Calculated properties

Ga5NPAs3 (010) [Cm], 3.8 Å film | HSE06 | theoretical smallest direct gap: 2.825 eV
PtSn2Nb2S10 [Cm], sheet, 1 layer | rVV10 | theoretical smallest direct gap: 0.411 eV
MgSr2Sb2 (100) [Cmc21], 9.5 Å film | HISS | theoretical smallest direct gap: 1.201 eV
ordered WS1.5Se0.5 [Cm], sheet, 1 layer | r2SCAN+rVV10 | theoretical smallest direct gap: 1.927 eV
CsO2Cl (100) [Cmcm], 9.7 Å film | r2SCAN | theoretical smallest direct gap: 2.973 eV
BiSc2SbTe6 [Pm] | HSEsol | theoretical smallest direct gap: 1.169 eV | hole mass (harmonic mean over directions): 0.544 m_e
MgCd3STe3 [P3m1], (11-20) surface, 6.7 Å film | mBEEF | theoretical smallest direct gap: 2.301 eV
CdHgS2 [P3m1], (11-20) surface, 4.1 Å film | HSE06 | theoretical smallest direct gap: 2.730 eV
CuFrO (100) [Cmcm], 9.1 Å film | HISS+SOC | theoretical smallest direct gap: 1.909 eV
InAl2N3 [Imm2], (010) surface, 14.6 Å film | PBEsol | theoretical smallest direct gap: 1.609 eV
Mg3S2Se (010) [Immm], 13.2 Å film | HSE06 | theoretical smallest direct gap: 3.396 eV
Zr2N2O [I4/mmm] | LDA | theoretical smallest direct gap: 1.853 eV
SnAgCsCl6 [P312] | HSEsol | theoretical smallest direct gap: 3.136 eV
Cu2HgSnS4 [Pmn21], (110) surface, 10.1 Å film | optB88-vdW | theoretical smallest direct gap: 0.239 eV [experiment: bulk Cu2HgSnS4 (I-42m): optical gap = 0.9 eV (at an unstated temperature)]
ordered Mg0.5Cd0.5S (100) [P-4m2], 10.2 Å film | HISS | theoretical smallest direct gap: 3.630 eV
BiSrO2Br [P21/m] | HSE06 | theoretical smallest direct gap: 4.993 eV
MgI2 [P3m1], sheet, 2 layers | rVV10 | theoretical smallest direct gap: 3.627 eV
AgMgCl3 [P-31m] | LDA | theoretical smallest direct gap: 3.129 eV
K2HOBr (100) [P21/m], 6.3 Å film | LDA | theoretical smallest direct gap: 3.288 eV
Sn3Nb2S6Se4 [Cm], sheet, 1 layer | rev-vdW-DF2 (remark: doubtful: the gap is so narrow that the bands may be crossed or inverted) | theoretical smallest direct gap: 0.324 eV
ordered Mg0.25Zn0.75S0.25Se0.75 (010) [Cm], 10.0 Å film | LDA | theoretical smallest direct gap: 2.056 eV
CdSn4Se5 [I4/m], (100) surface, 18.6 Å film | sX-LDA (remark: doubtful: the cells may differ in a second way, such as a distortion that only some of them made, so their differences needn't come from the stated change) | theoretical smallest direct gap: 1.127 eV
SrMgBiI [R-3m], sheet, 1 layer | HISS | theoretical smallest direct gap: 2.289 eV
In2ScYN4 (100) [I-4m2], 4.7 Å film | HSE06 | theoretical smallest direct gap: 1.964 eV